formula & space group & system & experimental value & theory & remark & result \\
\hline
PdAuAgIn & I-4m2 & - & - & optPBE-vdW & - & volume 18.2 Å³ per atom \\
monoclinic Sn$_2$Si$_3$Se$_6$ & C2, monoclinic & - & - & HSE & - & volume 24.3 Å³ per atom \\
cubic Li$_2$RuIn & F$\bar{4}$3m, cubic & - & - & SevenNet-l3i5 (machine-learned potential) & - & bulk modulus 84 GPa \\
Li2SnGeSe2S2 & Fmm2 & - & - & r²SCAN & - & energy of formation -0.82 eV per atom \\
rhombohedral Hg$_2$Zn$_3$S$_3$Se$_2$ & R3m, rhombohedral & - & - & GGA-PBEsol & - & elastic constant C44 19.88 GPa; Poisson's ratio (Hill average) 0.341; longitudinal speed of sound in a polycrystal 3.850 km/s; transverse speed of sound in a polycrystal 1.893 km/s; elastic Debye temperature 223.4 K \\
orthorhombic Sr$_2$MgSe$_3$ & Immm, orthorhombic & fixed Ca$_2$MgSe$_3$ cell & - & HSE & - & mean distance to the nearest neighbour 2.818 Å; mean distance from the Sr site to its 6 nearest neighbours 2.961 Å \\
tetragonal Ca$_2$InSn & P4/mmm, tetragonal & - & - & r²SCAN & - & energy of formation -0.64 eV per atom \\
VTa3 & P4/mmm & on the lattice of VW3 & - & r²SCAN & - & mean distance to the nearest neighbour 2.704 Å; mean distance from the Ta site to its 8 nearest neighbours 2.704 Å \\
CoIr3Sb4Te4 & R3 & - & - & r²SCAN & doubtful & mean electron mass 1.08 electron masses \\
anti-ThCr2Si2-type La$_2$BiO$_2$ & - & +1.6% biaxial (001) strain at constant perpendicular cell length & - & SevenNet-l3i5 (machine-learned potential) & - & lowest optical phonon at the zone centre (negative if imaginary) 45.44 cm⁻¹ \\
orthorhombic TaTiV$_2$N$_4$ & Pmm2, orthorhombic & - & - & GGA-PBEsol & - & volume 9.3 Å³ per atom \\
Pb2OFI & Cmme & - & - & GGA-PBEsol & - & energy of formation -1.48 eV per atom \\
Sr4BrCl7 & Pm & - & - & PET-OMAD-S+D3(BJ) (machine-learned potential) & - & volume 28.4 Å³ per atom \\
CuAu-ordered CuInS$_2$ & P$\bar{4}$m2, tetragonal & - & CuInS2 (I-42d): volume 21.04 Å³/atom (diffraction) & WC & - & volume 21.1 Å³ per atom \\
tetragonal ordered Ga$_{0.5}$Al$_{0.5}$N & P$\bar{4}$m2, tetragonal & pressurized to 10 GPa & - & GGA-PBEsol & - & lowest optical phonon at the zone centre (negative if imaginary) 162.0 cm⁻¹; mean lattice thermal conductivity at 300 K 130.8 W/(m K); lattice thermal conductivity across the c axis at 300 K 151.5 W/(m K); lattice thermal conductivity along the c axis at 300 K 89.50 W/(m K); mean lattice thermal conductivity at 300 K with a single isotope of each element 141.5 W/(m K) \\
monoclinic VSbO$_5$ & C2/c, monoclinic & - & - & GGA-PBEsol & - & hole mass (harmonic mean over directions) 3.476 m_e \\
Hf1 Ni1 Si3 Zr1 & Amm2, no. 38 & - & - & PET-OMat-S (machine-learned potential) & - & lowest optical phonon at the zone centre (negative if imaginary) 121.5 cm⁻¹ \\
monoclinic ordered ZrS$_{1.25}$Se$_{0.75}$ & Pm, monoclinic & - & - & r2SCAN+D3(BJ) & - & hole mass (harmonic mean over directions) 0.463 m_e \\
monoclinic SnGe$_2$SiO$_8$ & C2/m, monoclinic & - & - & MS-PBEl & doubtful: it includes the strain energy of another functional's geometry & energy of formation -1.78 eV per atom \\
tetragonal CoNi$_2$ & I4/mmm, tetragonal & +0.5% isotropic strain within the (001) plane & - & mBEEF & - & volume 10.5 Å³ per atom \\
RuPdNi2Si8 & P4/mmm & - & - & r²SCAN & doubtful & density of states within about 0.4 eV of the Fermi level 0.232 states/eV per atom \\
trigonal Ag$_3$PO$_4$ & P$\bar{3}$m1, trigonal & uniaxial strain ε = +0.5% along [11$\bar{2}$0] & - & GGA-PBEsol & - & lowest optical phonon at the zone centre (negative if imaginary) 35.86 cm⁻¹ \\
tetragonal TaMoGa & I4mm, tetragonal & - & - & HSE12s+SOC & - & computed band gap 0.00 eV \\
InGa2Al2As5 & Imm2 & - & - & GGA-PBEsol & - & bulk modulus 67 GPa \\
monoclinic LaAuSe$_2$ & C2/m, monoclinic & -1% isotropic strain within the (001) plane & - & GGA-PBEsol & - & lowest optical phonon at the zone centre (negative if imaginary) 24.94 cm⁻¹ \\
tetragonal YAgCu & I4mm, tetragonal & - & - & HSE12s & - & volume 20.1 Å³ per atom \\
monoclinic La$_3$SbBiAs & C2/c, monoclinic & - & - & GGA-PBEsol & - & density of states within about 0.4 eV of the Fermi level 0.219 states/eV per atom; highest zone-centre vibration of the computed cell 148.7 cm⁻¹; energy of mixing from La3SbAs2 and La3SbBi2 in the Immm structure 14.82 meV/atom \\
cubic Ni$_4$Mg$_3$In$_5$ & P$\bar{4}$3m, cubic & fixed Pt$_4$Mg$_3$In$_5$ cell & - & r²SCAN & - & density of states within about 0.4 eV of the Fermi level 0.563 states/eV per atom \\
ZrSi2C3 & Imm2 & - & - & GGA-PBEsol & - & bulk modulus 187 GPa \\
tetragonal Sc$_2$ZnGeN$_4$ & I$\bar{4}$, tetragonal & +1.6% isotropic strain within the (110) plane & - & r²SCAN & - & static permittivity 12.0 \\
TlPbI3 & I4/mcm & - & - & r²SCAN & - & hole mass (harmonic mean over directions) 0.241 m_e \\
monoclinic SrGa$_4$S$_7$ & C2/c, monoclinic & - & - & RS-DDH & - & computed smallest direct gap 3.387 eV \\